formula, symmetry, case, measured, theory, remark, result
RuCoAl2, "I4/mmm, No. 139", -, -, GGA-PBE, -, density of states N(E) averaged over approximately EF ± 0.2 eV 0.541 states/eV per atom
ScAlN2, P3m1, at 5 GPa, -, TASK, doubtful, electron effective mass m* 0.71 mₑ
MgV7O12, "P1, No. 1", -, -, PBE+U, -, largest local magnetic moment (spin contribution) 1.910 μB
FeRuP, Amm2, -, -, GGA-PBE, -, volumetric mass density 8.310 g/cm^3; average nearest-neighbor distance 2.297 Å; cell length a 3.590 Å; b lattice parameter 10.45 Å; c 6.005 Å; average Ru-site bond length (first coordination sphere) 2.646 Å
InBP2, P-4m2, -, -, GGA-PBEsol, -, θD from the mean sound velocity 417.4 K
SnGe2O6, "C222, No. 21", in the unit cell of TiGe2O6, -, AM05, -, theoretical band-gap energy 2.5 eV
CoTeO2F2, "C2/c, No. 15", -, -, PBE+U, -, average volume per atom 13 Å³ per atom
CrOCl, "P2/c, No. 13", -, -, HSE, -, largest local magnetic moment (spin contribution) 2.890 μB
Cs2RbI3, "I4/mmm, No. 139", [001] axis strained uniaxially by -1.5%, -, PBE+D3(BJ), -, average volume per atom 54 Å³ per atom
cubic perovskite KNiF3, "Pm-3m, No. 221", -, "ordered moment 1.9 μB (perovskite, for Ni, neutron diffraction)", PW91, -, largest local magnetic moment (spin contribution) 1.596 μB
SnH, "P4_2/mmc, No. 131", -, -, GGA-PBE, -, average volume per atom 17 Å³ per atom
HgZn4Se4Te, "Imm2, No. 44", (001) in-plane biaxial strain of -2.4%, -, Stillinger-Weber (force field), -, average volume per atom 24 Å³ per atom
Al3GaSb4, "P-43m, No. 215", (001) in-plane biaxial strain of -1%, -, GGA-PBEsol, -, volumetric mass density 4.603 g/cm^3; average nearest-neighbor distance 2.650 Å; min. Ga–1NN distance 2.646 Å; d_max from Ga to its first coordination shell 2.646 Å; out-of-plane strain ε⊥ for the (001) orientation 0.963 %
tetrataenite (NiFe), -, [001] axis strained uniaxially by +1.6%, -, EAM (force field), -, "energy difference ΔE with respect to the unstrained lattice 0.659 meV/atom; σ (uniaxial, tension positive) 1.242 GPa"
Al2NP, "R3m, No. 160", [1-100] axis strained uniaxially by -0.8%, -, r²SCAN, -, frequency of the lowest Γ-point optical mode (negative values denote imaginary frequencies) 160.8 1/cm
LuTlSSe, "R3m, No. 160", -, -, MACE-MPA-0 (machine-learned potential), -, frequency of the lowest Γ-point optical mode (negative values denote imaginary frequencies) 40.09 1/cm
CoCu, Pm-3m, -, -, PET-OMat-S (machine-learned potential), -, average volume per atom 11 Å³ per atom
Ti2PdZn, "P4/mmm, No. 123", -, -, rVV10, -, average volume per atom 16 Å³ per atom
GaAlB2N4, "Cm, No. 8", [001] axis strained uniaxially by -1.5%, -, GGA-PBEsol, -, average volume per atom 8 Å³ per atom
Hf2TiMoN4, P4mm, at 9 GPa, -, r²SCAN, -, cell length a 3.096 Å; c 8.753 Å; volumetric mass density 11.02 g/cm^3; average nearest-neighbor distance 2.102 Å; min. Hf–1NN distance 2.103 Å; d_max from Hf to its first coordination shell 2.338 Å
MgCoO2, Cm, +0.5% biaxial strain in the (100) plane, -, GGA-PBE, -, net magnetic moment μ 0.0 μ_B/atom
WSeTe, -, "free-standing 2D crystal, uniaxial strain of +1% parallel to the shortest primitive vector", -, PET-MAD-S 1.6 (machine-learned potential), -, energy difference ΔE with respect to the unstrained lattice 0.800 meV/atom; uniaxial membrane stress (negative in compression) 0.748 N/m
cubic perovskite CaSnO3, -, -, "a = 3.8 Å (diffraction); CaSnO3 (perovskite type, Pnma): density 5.572 g/cm³ (X-ray cell volume)", r²SCAN, -, volumetric mass density 5.300 g/cm^3; average nearest-neighbor distance 2.175 Å; cell length a 4.016 Å; ⟨d⟩ from the Sn site to its 6 NNs 2.008 Å
Y3InN4, R-3m, -1.6% uniaxial strain along [0001], -, DFT-LDA, -, theoretical minimum vertical band gap 1.423 eV